Calculated properties

[PBEsol] Pb4SSe3 [P4/mmm, tetragonal], -4.5% [001] uniaxial strain: unit-cell edge length a = 4.287 Å, c-axis length = 11.59 Å, ρ = 8.556 g/cm³, mean NN distance = 2.882 Å, minimum distance from Pb to its nearest neighbors = 2.839 Å, longest Pb–X distance (X = first-shell neighbor) = 3.032 Å
[PBEsol] coesite (SiO2), (001) biaxial strain, ε = -4.5%: unit-cell edge length a = 6.853 Å, cell length b = 11.88 Å, c-axis length = 7.212 Å, ρ = 3.069 g/cm³, mean NN distance = 1.605 Å, minimum distance from O to its nearest neighbors = 1.577 Å [experiment: SiO2 (coesite, C2/c): a = 7.143, c = 12.36 Å (296 K, monoclinic setting with gamma = 120 deg, X-ray diffraction, on the paper's own axes); unstrained SiO2 (α tridymite, C2/c): density = 2270 kg/m³]
[PBE+D3(BJ)] MoReS4 (molybdenum rhenium sulfide) [P-3m1, trigonal], under 4 GPa pressure: unit-cell edge length a = 3.096 Å, c-axis length = 23.13 Å, ρ = 7.098 g/cm³, mean NN distance = 2.385 Å, minimum distance from Re to its nearest neighbors = 2.376 Å, longest Re–X distance (X = first-shell neighbor) = 2.404 Å
[PBE+U] CaMnCO5 [Cm, monoclinic]: unit-cell edge length a = 5.542 Å, cell length b = 13.22 Å, c-axis length = 6.027 Å, conventional unit cell angle β = 99.20 deg
[PBEsol] Sn3Si3C4Ge2 [Cm, monoclinic], (001) biaxial strain, ε = +3%: unit-cell edge length a = 13.95 Å, cell length b = 3.583 Å, c-axis length = 8.373 Å, ρ = 5.258 g/cm³, mean NN distance = 2.066 Å, minimum distance from Ge to its nearest neighbors = 2.322 Å
[PBEsol] Sr2HfZrO6 (strontium hafnium zirconium oxide) [Pmm2, orthorhombic]: unit-cell edge length a = 4.105 Å, cell length b = 8.216 Å, c-axis length = 4.144 Å, ρ = 6.427 g/cm³, mean NN distance = 2.166 Å
[PBEsol] Zn4ZrP2As2 [P4/mmm, tetragonal]: unit-cell edge length a = 3.901 Å, c-axis length = 11.38 Å, ρ = 5.415 g/cm³, mean NN distance = 2.456 Å
[PBE] Sr2HfTiO6 [P4/mmm], at 15 GPa: unit-cell edge length a = 5.562 Å, c-axis length = 3.964 Å, ρ = 6.737 g/cm³, mean NN distance = 2.106 Å, minimum distance from Hf to its nearest neighbors = 1.982 Å, longest Hf–X distance (X = first-shell neighbor) = 2.024 Å
[PBE] Cd2Zn3S3Se2 [R3m, rhombohedral]: unit-cell edge length a = 4.050 Å, c-axis length = 50.32 Å, ρ = 4.704 g/cm³, mean NN distance = 2.436 Å
[PBEsol] CuC6 (copper carbide) [P6/mmm, hexagonal]: unit-cell edge length a = 4.322 Å, ρ = 3.640 g/cm³, mean NN distance = 1.562 Å
[PBE] Cd3ZnS4 [P-43m]: unit-cell edge length a = 5.812 Å, ρ = 4.489 g/cm³, mean NN distance = 2.451 Å
[PBEsol] intermetallic TiNbRu2 [P4/mmm, tetragonal], (001) biaxial strain, ε = +1%: unit-cell edge length a = 4.418 Å, c-axis length = 3.060 Å, ρ = 9.533 g/cm³, mean NN distance = 2.687 Å, minimum distance from Ti to its nearest neighbors = 2.687 Å, longest Ti–X distance (X = first-shell neighbor) = 2.687 Å
[PBEsol] HfWTi2O8 (hafnium tungsten titanium oxide) [Pm, monoclinic], (001) biaxial strain, ε = -0.5%: unit-cell edge length a = 4.697 Å, cell length b = 2.978 Å, c-axis length = 9.495 Å, ρ = 7.328 g/cm³, mean NN distance = 1.964 Å, minimum distance from Ti to its nearest neighbors = 1.919 Å
[PBEsol] In2Fe2CSe [P4mm], +0.8% biaxial strain in the (001) plane: unit-cell edge length a = 3.599 Å, c-axis length = 8.075 Å, ρ = 6.862 g/cm³, mean NN distance = 2.333 Å, minimum distance from In to its nearest neighbors = 2.809 Å, longest In–X distance (X = first-shell neighbor) = 3.700 Å
[PBE] Ni2SiGe [Pmc21, orthorhombic], -2.25% [010] uniaxial strain: unit-cell edge length a = 3.486 Å, cell length b = 5.599 Å, c-axis length = 5.268 Å, ρ = 7.044 g/cm³, mean NN distance = 2.314 Å, minimum distance from Ge to its nearest neighbors = 2.341 Å
[PBE+U] Ruddlesden-Popper Ca2MnO4 [I41/acd, tetragonal]: unit-cell edge length a = 5.229 Å, c-axis length = 24.41 Å [experiment: a = 5.187, c = 24.123 Å (300 K, neutron powder diffraction)]
[PBE] ScPO4 [I-4, tetragonal], (001) biaxial strain, ε = +2.4%: unit-cell edge length a = 5.859 Å, c-axis length = 7.776 Å, ρ = 1.741 g/cm³, mean NN distance = 1.618 Å, minimum distance from O to its nearest neighbors = 1.548 Å, longest O–X distance (X = first-shell neighbor) = 1.548 Å [experiment: unstrained ScPO4 (pretulite, I41/amd): density = 3.71 g/cm³ (calculated from X-ray cell)]
[PBEsol] Sr2ZrTiO6 (strontium zirconium titanium oxide) [Amm2, orthorhombic]: unit-cell edge length a = 7.941 Å, cell length b = 5.729 Å, c-axis length = 5.792 Å, ρ = 5.171 g/cm³, mean NN distance = 2.063 Å, minimum distance from Zr to its nearest neighbors = 2.006 Å
[rev-vdW-DF2] Ge2Ti2Te5 [P-3m1]: unit-cell edge length a = 3.804 Å, c-axis length = 18.58 Å, ρ = 6.269 g/cm³, mean NN distance = 2.821 Å, minimum distance from Ge to its nearest neighbors = 2.913 Å, longest Ge–X distance (X = first-shell neighbor) = 2.913 Å
[PBEsol] ZrTiMoSi6 (zirconium titanium molybdenum silicide) [P2, monoclinic]: unit-cell edge length a = 4.755 Å, cell length b = 6.577 Å, c-axis length = 4.757 Å, ρ = 5.172 g/cm³, mean NN distance = 2.550 Å, conventional unit cell angle β = 119.4 deg
[PBEsol] intermetallic ScZrTaV [Pmm2, orthorhombic], (001) biaxial strain, ε = +0.75%: unit-cell edge length a = 3.384 Å, cell length b = 4.504 Å, c-axis length = 4.885 Å, ρ = 8.207 g/cm³, mean NN distance = 2.854 Å, minimum distance from V to its nearest neighbors = 2.837 Å
[PBE] intermetallic ScMnCo [Amm2, orthorhombic], (100) biaxial strain, ε = +1% (remark: doubtful): unit-cell edge length a = 8.204 Å, cell length b = 4.923 Å, c-axis length = 8.344 Å, ρ = 6.261 g/cm³, mean NN distance = 2.541 Å, minimum distance from Mn to its nearest neighbors = 2.382 Å
[PBEsol] La2ScAlO6 (lanthanum scandium aluminum oxide) [P4/mmm, tetragonal], under 2.5 GPa pressure: unit-cell edge length a = 5.459 Å, c-axis length = 3.925 Å, ρ = 6.329 g/cm³, mean NN distance = 2.056 Å, minimum distance from Al to its nearest neighbors = 1.843 Å, longest Al–X distance (X = first-shell neighbor) = 1.962 Å
[PBEsol] Tl2TeCl6 [Fm-3m, cubic], under 1 GPa pressure: unit-cell edge length a = 9.813 Å, ρ = 5.265 g/cm³, mean NN distance = 2.729 Å, mean Tl-site bond distance (CN = 12) = 3.470 Å [experiment: Tl2TeCl6 (K2PtCl6 type, Fm-3m) at ambient pressure: a = 10.11 Å]
[PBE] TiTaSiGe [Pmmm, orthorhombic], (001) biaxial strain, ε = +2%: unit-cell edge length a = 3.684 Å, cell length b = 4.758 Å, c-axis length = 7.433 Å, ρ = 8.401 g/cm³, mean NN distance = 2.602 Å, minimum distance from Ti to its nearest neighbors = 2.585 Å
[PBE+U] intermetallic EuSmCo5Zn2 [R-3m, rhombohedral]: unit-cell edge length a = 5.142 Å, c-axis length = 36.97 Å
[PBEsol] Bi2ScAlO6 (bismuth scandium aluminum oxide) [P4/mmm, tetragonal], under 6 GPa pressure: unit-cell edge length a = 3.880 Å, c-axis length = 7.624 Å, ρ = 8.476 g/cm³, mean NN distance = 2.041 Å, minimum distance from Al to its nearest neighbors = 1.786 Å, longest Al–X distance (X = first-shell neighbor) = 1.940 Å
[PBEsol] TiNbCN [P3m1, trigonal]: unit-cell edge length a = 2.962 Å, c-axis length = 5.527 Å, ρ = 6.595 g/cm³, mean NN distance = 2.188 Å
[PBE+D3(BJ)] HfSSe [P2/m], -1% uniaxial strain along [001]: unit-cell edge length a = 5.966 Å, cell length b = 3.665 Å, c-axis length = 6.257 Å, ρ = 7.032 g/cm³, mean NN distance = 2.573 Å, minimum distance from S to its nearest neighbors = 2.530 Å
[r²SCAN] B4P2AsSb [Pmm2, orthorhombic]: unit-cell edge length a = 3.368 Å, cell length b = 6.745 Å, c-axis length = 4.794 Å, ρ = 4.603 g/cm³, mean NN distance = 2.031 Å, minimum distance from P to its nearest neighbors = 1.992 Å
[PBE] intermetallic Ti4NiAl11 [P4mm, tetragonal]: unit-cell edge length a = 3.897 Å, c-axis length = 16.31 Å
[PBE+D3(BJ)] CuBiAsCl [R3m, rhombohedral], under 1 GPa pressure: unit-cell edge length a = 3.862 Å, c-axis length = 24.09 Å, ρ = 6.130 g/cm³, mean NN distance = 2.437 Å, minimum distance from As to its nearest neighbors = 2.334 Å, longest As–X distance (X = first-shell neighbor) = 2.334 Å